DFT results

| Compound | Space group | Case | Theory | Remark | Result | measured |
|---|---|---|---|---|---|---|
| rock-salt HfC | Fm-3m | - | r2SCAN meta-GGA | - | formation enthalpy -1.18 eV/atom | formation enthalpy -230.3 kJ/mol (B1, 298 K) |
| CdZnO2 | Pmc21 | - | PW91 | doubtful: the gap is so narrow that the bands may be crossed or inverted | calculated minimum vertical band gap 0.103 eV | - |
| SiC | F4̄3m, #216 | on the lattice of GeC | PBEsol+D3 | - | G_Hill 155.0 GPa; Hill Young's modulus EH 325.6 GPa; C11 282.1 GPa; C12 40.01 GPa; C44 182.9 GPa | unstrained SiC (3C, F-43m): C12 136 GPa; unstrained SiC (cubic, F-43m): C11 390 GPa, C44 256 GPa; unstrained SiC (zinc blende (3C, beta), F-43m): shear modulus 192 GPa (quoted earlier experiment); unstrained SiC (β, F-43m): Young's modulus 410 GPa (whisker) |
| Cd₃MnO₄ | P4/mmm, #123 | - | DFT (PBE) | - | electronic DOS in a window of about ±0.4 eV centered on the Fermi energy 0.064 states/eV per atom; maximum site-projected spin moment 4.454 μB | - |
| V₂NbTaN₄ | Pmm2, #25 | +2% biaxial strain in the (001) plane | DFT (PBE) | - | V/N 10.2 Å³/atom | - |
| TiOF | R3̄m, #166 | - | DFT (PBEsol) | - | V/N 9.9 Å³/atom | - |
| Nb₂Hf | Fd3̄m, #227 | - | r2SCAN meta-GGA | - | density 10.22 g/cm^3; nearest-neighbor distance averaged over all atoms 2.914 Å; unit-cell parameter a 7.794 Å; Nb-site bond length averaged over the 6 nearest neighbours 2.755 Å | - |
| Fe3Ni3O8 | Imm2 | -1.6% uniaxial strain along [001] | DFT (PBEsol) | doubtful | net magnetic moment μ 0.43 μB per atom | - |
| L12 TiZn3 | Pm-3m | - | DFT (PBEsol) | without LO-TO splitting | highest-frequency Γ mode without LO–TO splitting 267 cm^-1 | - |
| Al₂TlKF₈ | Cmmm, #65 | -1% biaxial strain in the (001) plane | PET-OMat-S (machine-learned potential) | - | total energy per atom referenced to zero strain 1.015 meV/atom; direction-averaged in-plane stress σip (positive for tension) -1.176 GPa | - |
| orthorhombic tridymite (SiO₂) | C222₁, #20 | +2% biaxial strain in the (001) plane, other dimensions held | non-SCC DFTB (tight binding) | - | total energy per atom referenced to zero strain 2.663 meV/atom; direction-averaged in-plane stress σip (positive for tension) 1.555 GPa | - |
| ZnKSb | P6₃mc, #186 | - | HSE06@PBE | - | calculated band gap Eg 1.02 eV | - |
| GeSi₃O₈ | P321, #150 | P321 order with 12% unlike pairs | MACE-MPA-0+D3(BJ) (machine-learned potential) | - | formation enthalpy -2.67 eV/atom | - |
| ScBiSb₂Te₆ | R3m, #160 | - | DFT-LDA | - | V/N 31.0 Å³/atom | - |
| HfCrC2 | R-3m | - | r2SCAN meta-GGA | - | electronic DOS in a window of about ±0.2 eV centered on the Fermi energy 0.424 states/eV per atom; Fermi-surface average of vF 3.710 10⁵ m/s; degree of spin polarisation around EF 72.81 %; maximum site-projected spin moment 2.116 μB | - |
| AlCNi3 | Pm-3m | - | DFT (PBE) | - | density 6.656 g/cm^3; nearest-neighbor distance averaged over all atoms 2.042 Å; unit-cell parameter a 3.772 Å; Al-site bond length averaged over the 12 nearest neighbours 2.667 Å | - |